Computed values

## Hf2GaSb3 [P-4m2], at 6 GPa
DFT-r2SCAN results
average volume per atom: 21.0 Å3/atom

## Zr2Pt2GeC [R3m]
DFT-PBEsol results
average volume per atom: 17.8 Å3/atom

## Au4Si [I-42m]
DFT-HSE06 results
ΔEf: -0.02 eV/atom

## HfPt2S5Se [P3m1]
rev-vdW-DF2 results
average volume per atom: 20.4 Å3/atom

## CaLa2InN [P4/mmm]
BLYP results
density of states within about 0.2 eV of the Fermi energy: 0.491 states/eV per atom

## rock-salt CsF, uniaxially strained by +1.6% along [001]
WC results
theoretical energy gap: 5.36 eV
measured: unstrained CsF (NaCl structure, Fm-3m): band gap 9.8 eV

## CsPtH2 [Cmcm], on the lattice of FrPtH2
DFT-HSE06 results
theoretical energy gap: 0.00 eV

## Sr2FeO2F2 [I4/mmm], uniaxially strained by -3.6% along [110]
optB88-vdW results
net spin moment: 0.46 Bohr magnetons per atom

## VW2 [P-3m1]
DFT-r2SCAN results
average volume per atom: 15.0 Å3/atom

## Ca3Hf2PbO9 [P-3m1]
r2SCAN+rVV10 results
hole effective mass (harmonic mean over directions): 1.389 m0

## Hf3ScCo2 [Fmm2]
DFT-r2SCAN results
density of states within about 0.4 eV of the Fermi energy: 0.959 states/eV per atom
maximum phonon frequency at Γ (simulation cell): 240.8 cm-1
mixing energy relative to Sc2Co and Hf2Co in the I4/mcm structure: 16.98 meV/atom

## TaFePtPd [I-4m2], biaxial ε∥ = +2%, (001) plane
rVV10+SOC results
net spin moment: 0.44 Bohr magnetons per atom

## Sr4As2ClBr [P2/m]
DFT-PBEsol results
remark: doubtful
electron effective mass: 0.40 m0

## C15 TaCr2, biaxial ε∥ = +0.75%, (111) plane
r2SCAN+SOC results
density of states within about 0.2 eV of the Fermi energy: 0.881 states/eV per atom
strain-induced change in total energy: 1.796 meV/atom
mean in-plane stress σ∥ (positive = tensile): 2.802 GPa

## smithsonite (ZnCO3) [R-3c], at 1.5 GPa
DD-RSH-CAM results
theoretical minimum direct band gap: 9.328 eV

## Ga5BP6 [Pmm2]
r2SCAN+D3(BJ)-ATM results
average volume per atom: 18.5 Å3/atom

## CsRb2InI6 [R3]
GW (G0W0 from HSE06) results
theoretical minimum direct band gap: 4.257 eV

## wurtzite CdTe [P63mc]
DFT-HSE06 results
theoretical energy gap: 1.55 eV
measured: CdTe (wurtzite, P63mc): band gap 1.53 eV (nanostructure, micro-photoluminescence)

## RuCu2 [I4/mmm]
MS0 results
density of states within about 0.2 eV of the Fermi energy: 0.746 states/eV per atom
average Fermi velocity: 4.448 10⁵ m/s

## Cu2NiPt [P4/mmm]
DFT (LDA) results
ΔEf: -0.06 eV/atom

## BaLaNO [R3m]
DFT (LDA) results
hole effective mass (harmonic mean over directions): 1.085 m0

## Ta2Ge [I4/mmm]
rVV10 results
density of states within about 0.2 eV of the Fermi energy: 0.482 states/eV per atom
average Fermi velocity: 5.262 10⁵ m/s

## orthorhombic BaSi2 [Pnma], -0.8% biaxial strain in the (010) plane
DFT-r2SCAN results
strain-induced change in total energy: 0.766 meV/atom
mean in-plane stress σ∥ (positive = tensile): -0.546 GPa

## ZnAlSbS [R3m]
PET-OMAD-S (machine-learned potential) results
average volume per atom: 24.2 Å3/atom